Computed values

1. WMo₂VSe₈ (P6̄m2): PBEsol (remark: doubtful: it includes the strain energy of another functional's geometry) E_f -0.68 eV atom⁻¹
2. LiGaMo₂O₈ (P1̄), -1.2% biaxial strain in the (010) plane: PET-MAD-S 1.6 (machine-learned potential) V/N 12.8 Å^3/atom; vs observed: unstrained LiGaMo2O8 (P-1): volume = 12.93 Å³/atom (293 K, diffraction)
3. Ni2AsBr (P-6m2), at 5 GPa: WC near-Fermi-level density of states (DOS, window half-width ≈ 0.2 eV) 0.547 states/eV per atom, mean Fermi velocity ⟨v_F⟩ 3.922 10⁵ m/s
4. SnO2 (I41/amd), on the lattice of TiO2: r2SCAN (remark: without LO-TO splitting) highest Γ-point phonon frequency 997 cm^-1; vs observed: unstrained SnO2 (P42/mnm): highest zone-centre phonon = 781 cm⁻¹ (Raman)
5. AlBN₂ (P6̄m2): LDA calculated minimum direct band gap 2.322 eV
6. CdCl2-type MgCl₂, +2.4% biaxial strain in the (0001) plane: HSE06@PBE calculated minimum direct band gap 6.610 eV; vs observed: unstrained MgCl2 (R-3m): band gap = 9.2 eV
7. InGa₃N₄ (P4̄m2), -1.2% biaxial strain in the (001) plane: PBEsol (remark: without LO-TO splitting) highest Γ-point phonon frequency 679 cm^-1
8. CaHgBi (F4̄3m): PET-MAD-S 1.6 (machine-learned potential) compression modulus 49 GPa